Calculations on a 2D sheet of WMoSe4 (in-plane strain: +2%, biaxial) with PBE yield a frequency of the lowest Γ-point optical mode (negative values denote imaginary frequencies) of 95.86 1/cm.
With PET-OMAD-S (machine-learned potential), we obtain for orthorhombic CsPbBr3 in Pnma an atomic volume of 37 Å^3/atom. Experimentally, it has a volume of 39.66 Å³/atom (293 K, diffraction).
With AM05, we obtain for Sr2LaRuO6 in R-3 a largest on-site spin moment of 1.878 μB.
Calculations on AgCu5I6 in Pm (-0.75% uniaxial strain parallel to [010]) with PBE yield a conduction-band effective mass of 0.15 m_e.
Calculations on Sb2SSeTe in R3m (+1.5% (0001) biaxial strain) with B3LYP (remark: doubtful: the step to a band edge, which was taken from another method's bands, may not hold here) yield a calculated minimum direct band gap of 0.940 eV.
With PBEsol, we obtain for a 2D sheet of HfSe2 a frequency of the lowest Γ-point optical mode (negative values denote imaginary frequencies) of 97.03 1/cm.
Calculations on Ga3AlP4 in Amm2 with PBE yield a lattice parameter a of 3.895 Å, a unit-cell edge length b of 7.789 Å, a c of 11.01 Å, a mass density of 3.580 g/cm^3, a ⟨dNN⟩ of 2.383 Å and a minimum first-shell distance around Al of 2.380 Å.
With PBEsol, we obtain for CaCd2P2 in P-3m1 (-0.8% uniaxial strain parallel to [11-20]) (remark: doubtful) a mean clamped-ion dielectric constant of 12.11 and a directionally averaged long-wavelength refractive index of 3.480.
Calculations on α-MoSi2 with LDA yield a near-Fermi-level density of states (DOS, window half-width ≈ 0.2 eV) of 0.084 states/eV per atom.
Calculations on GeZn6O7 in C2/m with MACE-MPA-0 (machine-learned potential) yield a G_Hill of 52.37 GPa, a Young's modulus (Voigt–Reuss–Hill average) of 140.5 GPa, a Poisson's ratio from the Hill-averaged bulk and shear moduli of 0.341, a longitudinal sound velocity vl (polycrystalline) of 5.821 km/s, a polycrystalline shear wave velocity of 2.858 km/s and a Debye temperature (elastic) of 434.0 K.
Calculations on KCuH2O2 in C2 (P = 10 GPa) with PW91 (remark: doubtful) yield a direction-averaged hole mass mh (harmonic mean) of 2.931 m_e.
With r2SCAN, we obtain for P2O5 in Fdd2 an atomic volume of 12 Å^3/atom. As measured, it has a volume of 12.45 Å³/atom (diffraction).